{"formula": "Hg (quicksilver)", "sg": "P6/mmm", "xc": "PBE", "mean atomic volume [Å³ per atom]": 30, "expt.": "Hg (P21/c): volume = 45.13 Å³/atom (diffraction)"}
{"formula": "GaSrGeH", "sg": "P3m1", "xc": "PET-OMAD-S+D3(BJ) (machine-learned potential)", "mean atomic volume [Å³ per atom]": 18}
{"formula": "Al3W2", "sg": "I4/mmm", "xc": "r2SCAN", "mean atomic volume [Å³ per atom]": 15}
{"formula": "ZnBa2N2", "sg": "I4/mmm", "xc": "TPSS", "mean atomic volume [Å³ per atom]": 23, "expt.": "volume = 22.51 Å³/atom (diffraction)"}
{"formula": "InB3N4", "sg": "P-43m", "case": "under biaxial strain of -0.75% in the (001) plane", "xc": "r2SCAN", "mean atomic volume [Å³ per atom]": 8}
{"formula": "beta-elemental tin", "case": "at 3 gigapascals", "xc": "LDA+SOC", "mean atomic volume [Å³ per atom]": 25, "expt.": "Sn (I41/amd) at ambient pressure: volume = 27.06 Å³/atom (298 K, diffraction)"}
{"formula": "6H-carborundum", "sg": "P63mc", "case": "under biaxial strain of +0.8% in the (11-20) plane", "xc": "PET-OMAD-S+D3(BJ) (machine-learned potential)", "mean atomic volume [Å³ per atom]": 10, "expt.": "unstrained SiC (6-layer polytype, P63mc): volume = 10.36 Å³/atom (diffraction)"}
{"formula": "metacinnabar (mercury(II) sulfide)", "xc": "PBE", "mean atomic volume [Å³ per atom]": 27, "expt.": "volume = 25.05 Å³/atom (diffraction)"}